DyIr2Si2 (I4/mmm): theory against experiment

### Lattice constant c
| source | value | notes |
|---|---|---|
| PBEsol | 9.895 Å | calculated |
| experiment | 9.856 Å | - |

### Lattice constant a
| source | value | notes |
|---|---|---|
| PBEsol | 4.041 Å | calculated |
| experiment | 4.029 Å | - |